{"formula": "Zr3Ir2Cu", "sg": "Cmmm", "case": "-3% uniaxial strain along [001]", "xc": "PET-OMAD-S (machine-learned potential)", "volume [Å³/atom]": 17.2}
{"formula": "SnSiO4", "sg": "Cmmm, orthorhombic", "xc": "rigid-ion Morse (force field)", "volume [Å³/atom]": 10.1}
{"formula": "Hf4ZrMn5", "sg": "P4/mmm", "case": "spins alternating (110) planes", "xc": "PBEsol", "volume [Å³/atom]": 15.2}
{"formula": "TbTe", "sg": "Fm-3m, cubic", "case": "(110)-plane biaxial strain: +1%", "observed": "unstrained TbTe (Fm-3m): volume 28.89 Å³/atom (diffraction)", "xc": "PBEsol", "volume [Å³/atom]": 29.3}
{"formula": "LuS2", "sg": "P21/c, monoclinic", "xc": "r²SCANh", "volume [Å³/atom]": 19.1}
{"formula": "TaNbTe8", "sg": "P422", "xc": "PBEsol", "volume [Å³/atom]": 28.4}
{"formula": "Ti3AuIn2", "sg": "P4/mmm, tetragonal", "xc": "r2SCAN", "volume [Å³/atom]": 18.2}
{"formula": "NiSi", "sg": "P4/mmm, tetragonal", "observed": "NiSi (Pnma): volume 12.10 Å³/atom (diffraction)", "xc": "CHGNet 0.3.0 (machine-learned potential)", "volume [Å³/atom]": 11.1}